DFT results

crystal; space group; system; method; remark; result; experimental value
PbSi5C6; P31m; (10-10) facet, 14.4 Å thick; LDA; -; valence band maximum below the vacuum level 6.13 eV; -
GeCrTe3; R-3; -; LDA; -; largest on-site spin moment 3.237 μ_B; ordered moment = 3 μB (layered van der Waals crystal, ferromagnetic, single crystal, for Cr, 10 K, magnetization)
Cd4Se3Te; P3m1; neutral Se vacancy (site 1 of 3), 32-atom cell; revPBE+D3(BJ); -; "calculated largest energy gap near the Fermi level 0.744 eV; calculated E_gap (HOMO-LUMO) 0.744 eV"; -
In3NPAs; P3m1; -; r²SCAN; -; electronic density of states near the Fermi level (within about 0.4 eV) 0.085 states/eV per atom; -
dititanium carbide (Ti2C); Fd-3m; (001) facet, 8.6 Å thick; GGA-PBE; -; WF 3.79 eV; -
hafnium titanium nitride HfTiN2; P4/mmm; (110) facet, 8.8 Å thick; GGA-PBE; -; WF 2.33 eV; -
Cu3Ni; -; (111) film, about 8 Å thick, with Pt for the outermost Cu; GGA-PBEsol; doubtful; net spin moment 0.09 μB/atom; -
magnesium zinc telluride MgZnTe2; Pmn2_1; (100) facet, 8.9 Å thick; LDA+U; doubtful: it includes the strain energy of another functional's geometry; surface energy per unit area 0.35 J/m^2; -